Computed values

Mg2Ag3Zn [R-3m] (keeping the Mg2Cu3Zn lattice) was studied in DFT (PBE), where its density of electronic states g(E) within roughly 0.2 eV on either side of the Fermi level equals 0.351 states/eV per atom.
Within DFT-LDA, a nanosheet of BiSb3S6 is found to have an E_f of -0.33 eV atom⁻¹.
Within DFT (PBEsol), In3PSb2 [P3m1] is found to have a Debye temperature from elastic constants of 212.3 K.
Li6CuGa [P-6m2] was studied in DFT-LDA, where its density of electronic states g(E) within roughly 0.2 eV on either side of the Fermi level equals 0.368 states/eV per atom.
LaPb2NbO6 [Amm2] (biaxial ε_∥ = -1.5%, (001) plane) was studied in DFT (PBE), where its strain energy equals 3.265 meV per atom and its mean biaxial stress (tension positive) equals -1.793 GPa.
PbZnO2 [Pmma] was studied in HSE06 hybrid DFT, where its calculated E_gap equals 2.07 eV.
La2FeAlO6 [R-3] was studied in PET-OMat-S (machine-learned potential) (remark: without LO-TO splitting), where its ω_max(Γ) equals 598 cm^-1.
AlB2As3 [P3m1] was studied in DFT-LDA, where its V/N equals 16.1 Å³ per atom.
monoclinic Li2MnO3 was studied in WC, where its magnetic moment equals 0.00 Bohr magnetons per atom.
ordered Ga0.25Al0.75P0.75As0.25 [R3m] (+3% axial strain along [0001] at fixed cross-section) was studied in DFT-LDA, where its electron effective mass equals 0.34 m₀.
Within r2SCAN meta-GGA, ordered Ge0.75Sn0.25 [P-4m2] (remark: doubtful: it includes the strain energy of another functional's geometry) is found to have an E_f of 0.05 eV atom⁻¹.
W2MoO9 [Cmmm] (-2.25% uniaxial strain parallel to [010]) was studied in DFT (PBEsol), where its strain energy equals 8.904 meV per atom and its applied uniaxial stress (σ > 0 for tension) equals -8.153 GPa.
A nanosheet of MgPbO2 was studied in DFT (PBE), where its a-axis lattice constant equals 3.994 Å, its average nearest-neighbor distance equals 2.104 Å and its thickness d from the bottommost to the topmost atom equals 1.559 Å.
Ti3Co3SnSi2 [P-62m] was studied in MACE-MPA-0 (machine-learned potential), where its elastic stiffness coefficient c44 equals 95.41 GPa, its ν_VRH equals 0.315, its speed of sound (longitudinal, polycrystalline) equals 6.257 km/s, its isotropic aggregate V_S equals 3.253 km/s and its Debye temperature from elastic constants equals 447.6 K.
Within PET-OMat-S (machine-learned potential), Co3AlSnS2 [R-3m] is found to have an E_f of -0.41 eV atom⁻¹.
In6GaN7 [R3m] was studied in SevenNet-0 (machine-learned potential), where its B_0 equals 118 GPa.
Within DFT-LDA, TiSSe [P-3m1] (keeping the HfSSe lattice) is found to have a density of electronic states g(E) within roughly 0.2 eV on either side of the Fermi level of 0.316 states/eV per atom.
CrTaC2 [R-3m] (magnetic moments reversed on every other (11-20) plane) was studied in DFT (PBEsol), where its D_calc equals 10.93 g cm⁻³ and its average nearest-neighbor distance equals 2.111 Å.
Within r²SCAN+rVV10, WHfO4 [P-42_1m] is found to have a density of electronic states g(E) within roughly 0.4 eV on either side of the Fermi level of 0.319 states/eV per atom.
PtNi3Ge2Si2 [Pm] (biaxial ε_∥ = +2.4%, (100) plane) was studied in AM05, where its density of electronic states g(E) within roughly 0.2 eV on either side of the Fermi level equals 0.337 states/eV per atom, its strain energy equals 10.90 meV per atom and its mean biaxial stress (tension positive) equals 4.985 GPa.
InBNSb [Cm] (at 1 GPa) was studied in DFT-LDA, where its density of electronic states g(E) within roughly 0.2 eV on either side of the Fermi level equals 0.307 states/eV per atom and its Fermi-surface average of v_F equals 7.158 10⁵ m/s.
Within DFT (PBEsol), Ga2AlAs3 [Imm2] (+1.5% biaxial strain in the (001) plane) is found to have a wavenumber of the lowest-lying optical phonon at the Brillouin zone centre (negative if imaginary) of 75.68 cm^-1.
SnGe2Te3 [Cm] was studied in DFT (PBE), where its a-axis lattice constant equals 19.01 Å, its lattice parameter b equals 4.318 Å, its lattice parameter c equals 4.512 Å, its D_calc equals 5.914 g cm⁻³, its average nearest-neighbor distance equals 2.896 Å and its interaxial angle β in the conventional cell equals 101.3 deg.
GeZrO4 [Cmmm] (+2% uniaxial strain parallel to [010]) was studied in PET-MAD-S 1.6 (machine-learned potential), where its strain energy equals 6.197 meV per atom and its applied uniaxial stress (σ > 0 for tension) equals 8.648 GPa.
Within SevenNet-0+D3(BJ) (machine-learned potential), wurtzite gallium(III) phosphide [P6_3mc] (+1% uniaxial strain parallel to [11-20]) (remark: without LO-TO splitting) is found to have an ω_max(Γ) of 328 cm^-1. As measured, unstrained GaP (F-43m) has a highest zone-centre phonon of 364.2 cm⁻¹ (far-infrared ellipsometry).
Mg2ZnO3 [Immm] was studied in revPBE, where its V/N equals 10.1 Å³ per atom.
HfMoN2 [P-6m2] ([11-20]–[1-100] shear strain: +4.5%) was studied in MACE-MPA-0 (machine-learned potential), where its strain energy equals -4.292 meV per atom and its shear stress τ equals -1.308 GPa.
Within r²SCAN+rVV10, SnO2 (stannic oxide) [P3_121] is found to have a calculated direct band gap of 2.260 eV. When SnO2 (P42/mnm) is measured, the band gap is 3.5 eV (n-type electrode).
Within PET-OMAD-S (machine-learned potential), scheelite-type silver perrhenate (+3.6% biaxial strain parallel to (100), zero out-of-plane strain) is found to have a strain energy of 10.37 meV per atom and a mean biaxial stress (tension positive) of 3.057 GPa.
Mg3Si2GeSb6 [P31m] was studied in LAK, where its density of electronic states g(E) within roughly 0.4 eV on either side of the Fermi level equals 0.341 states/eV per atom.
Within PET-OMat-S (machine-learned potential), Ni3GeSi [Cmcm] is found to have a wavenumber of the lowest-lying optical phonon at the Brillouin zone centre (negative if imaginary) of 106.2 cm^-1.
Within HSE06 hybrid DFT, AlFeO3 [R3c] (remark: not the ground state) is found to have a magnetic moment of 1.00 Bohr magnetons per atom. Measurements on AlFeO3 (orthorhombic, Pna21) find a saturation moment per atom of 0.08 μB (powder, approximate, spontaneous magnetization per Fe).